Calculations on CaHgO2 [P63/mmc] with GGA-PBEsol yield a static dielectric constant of 8. With SOGGA, we obtain for CsTlO2 [R3m] (remark: doubtful) a static dielectric constant of 16. With GGA-PBEsol, we obtain for MgGe2O5 [Cmcm, No. 63] a static dielectric constant of 12. Calculations on Cd2MgS2Te [I-4m2, No. 119] with GGA-PBEsol (remark: doubtful) yield a static dielectric constant of 10. With GGA-PBEsol, we obtain for SrPbTeO6 [P312, No. 149] (+4.5% [0001]/[11-20] shear strain) a static dielectric constant of 11. Calculations on K2CdSiTe4 [I-42m] with GGA-PBEsol (remark: doubtful) yield a static dielectric constant of 11. Calculations on Mg4STe3 [P3m1, No. 156] with GGA-PBEsol yield a static dielectric constant of 8. Calculations on Ba3Lu2O6 [I4/mmm, No. 139] with r²SCAN+D3(BJ)-ATM yield a static dielectric constant of 22. Calculations on Ba4Tl3InBi4 [Cm, No. 8] (lattice fixed to that of Ba4Tl3InSb4) with r²SCAN (remark: doubtful) yield a static dielectric constant of 18. Calculations on Sr2ZrPbO6 [R3] with GGA-PBEsol yield a static dielectric constant of 38. With GGA-PBEsol, we obtain for BeZn5S4Te2 [Cm, No. 8] (remark: doubtful) a static dielectric constant of 10. Calculations on GaNbO4 [C2/m] (-0.75% biaxial strain in the (001) plane) with r²SCAN yield a static dielectric constant of 14. With r²SCAN, we obtain for Al4GaN5 [Immm, No. 71] ((001) biaxial strain, ε = -2.4%) a static dielectric constant of 19. As measured, unstrained LaTaO4 (monoclinic P21/c) has a static permittivity of 21.2 (ceramic, 300 K, infrared reflectivity fit). Calculations on LaTaO4 [Cmc2_1, No. 36] ((010) biaxial strain, ε = -2.4%) with r²SCAN yield a static dielectric constant of 42. With r²SCAN, we obtain for LiBa4CuC2O10 [I-42m, No. 121] a static dielectric constant of 18. Calculations on CsRb3Te4 [Pm, No. 6] with r²SCAN yield a static dielectric constant of 9. Measurements on LuNbO4 (C2/c) find a static permittivity of 17.4 (ceramic, microwave frequency (GHz)). Calculations on scheelite LuNbO4 with r²SCAN yield a static dielectric constant of 20. With GGA-PBEsol, we obtain for InGa4N5 [R3m, No. 160] (remark: doubtful) a static dielectric constant of 12. With GGA-PBEsol, we obtain for CsGeF3 [P2_1/m, No. 11] a static dielectric constant of 6. With GGA-PBEsol, we obtain for AuScS2 [R-3m] a static dielectric constant of 14. With GGA-PBEsol, we obtain for Sc2InAl3N6 [P-3m1, No. 164] a static dielectric constant of 30. With r²SCAN, we obtain for SrB2PtO6 [R-3, No. 148] (at 2 gigapascals) a static dielectric constant of 8. With GGA-PBEsol, we obtain for Mg2BN2Br [C2/c, No. 15] (at 2 gigapascals) a static dielectric constant of 10. Calculations on CdInGaSe2Te2 [C2, No. 5] (at 2 gigapascals) with GGA-PBEsol (remark: doubtful) yield a static dielectric constant of 13.